Task: estimate the rev-vdW-DF2 result for GaIn2SbTe6 (Pm).
Answer: DOS within ~0.2 eV of EF 0.295 states/eV per atom

Q: What does DFT (PBEsol) give for LaYGa2Zn2 (P-3m1) (remark: without LO-TO splitting)?
A: The maximum zone-center phonon frequency (no LO-TO splitting) is 217 1/cm.

Q: What does MACE-MPA-0 (machine-learned potential) give for ScCdInO4 (No. 160)?
A: The C44 is 25.24 GPa, the VRH Poisson's ratio is 0.375, the longitudinal sound velocity vl (polycrystalline) is 5.574 km/s, the vt (polycrystal) is 2.496 km/s and the Debye temperature from elastic constants is 346.1 K.

Task: estimate the vdW-DF3-opt2 result for GaGe5 (No. 164).
Answer: formation energy 0.25 eV atom⁻¹

Q: What does r2SCAN meta-GGA give for TaZrCN (Pmm2) (on the lattice of HfZrCN)?
A: The mean nearest-neighbour (NN) spacing is 2.282 Å and the mean bond length between the Ta site and its 6 nearest neighbours is 2.270 Å.

Task: estimate the r2SCAN meta-GGA result for WSn (No. 191).
Answer: mean atomic volume 21.3 A^3/atom

Q: What does DFT (PBEsol) give for PdCoO2 delafossite (applied [11-20]–[1-100] shear of +2.4%)?
A: The intrinsic resistivity at 300 K is 4.5 uOhm cm.
As measured, unstrained PdCoO2 (R-3m) has a resistivity of 3.05 μΩ cm (in the basal plane, 295 K, ion-beam-patterned bars).

Task: estimate the r2SCAN meta-GGA result for ScAuO3 (No. 65).
Answer: mean atomic volume 12.9 A^3/atom

Q: What does HSE12s give for Cs2LiAlCl6 (Fm-3m) (at 1 GPa)?
A: The mean atomic volume is 24.8 A^3/atom.

Task: estimate the r2SCAN meta-GGA result for CaSiSeO6 (No. 149) (lattice fixed to that of CaGeSeO6).
Answer: static dielectric constant 10.3

Q: What does HSE06 hybrid DFT give for ordered Hf0.5Zr0.5O2 (No. 31) (+3% [100] uniaxial strain, lateral dimensions fixed)?
A: The theoretical energy band gap is 4.90 eV.

Task: estimate the DFT (PBEsol) result for Ta3MoAsP3 (No. 38).
Answer: lowest ω_opt(Γ) (< 0 if imaginary) 89.24 1/cm, λe-ph 0.229 and mean free path of electrons at room temperature 8.891 nm